Simulation summary

With r2SCAN+D3(BJ), we obtain for Rh5Mg (R32) (at 12 GPa) a volume per atom of 13 Å^3/atom. With HSE06 hybrid DFT, we obtain for Rb2CrF4 (I4/mmm) a volume per atom of 18 Å^3/atom. Calculations on zinc blende strontium oxide (F-43m) with vdW-DF2 yield a volume per atom of 23 Å^3/atom. Experiment gives SrO (Fm-3m) a volume of 17.18 Å³/atom (diffraction). With DFT (PBEsol), we obtain for Al2CuRu3 (P3m1) a volume per atom of 14 Å^3/atom. With B3PW91, we obtain for Zr3SeS (Cmcm) a volume per atom of 22 Å^3/atom. Calculations on AlCu2Au (Pmmm) with r2SCAN meta-GGA yield a volume per atom of 14 Å^3/atom. Calculations on CoW2Ti (Imm2) with MACE-MPA-0 (machine-learned potential) yield a volume per atom of 15 Å^3/atom. Calculations on ZrRuNiSi2 (I-4m2) with r2SCAN meta-GGA yield a volume per atom of 14 Å^3/atom. With MEAM (force field), we obtain for Mn (R-3m) (-1% biaxial strain in the (0001) plane) a volume per atom of 12 Å^3/atom. When unstrained Mn (I-43m) is measured, the volume is 12.21 Å³/atom (298 K, diffraction). Calculations on PdTi2N (R3m) with OFR2 yield a volume per atom of 13 Å^3/atom. Calculations on Cd2Cs2SSe2 (C2/m) (+2% biaxial strain in the (100) plane) with optB88-vdW yield a volume per atom of 34 Å^3/atom. Calculations on MgCu2SiTe4 (I-4) with HSE06 hybrid DFT yield a volume per atom of 28 Å^3/atom.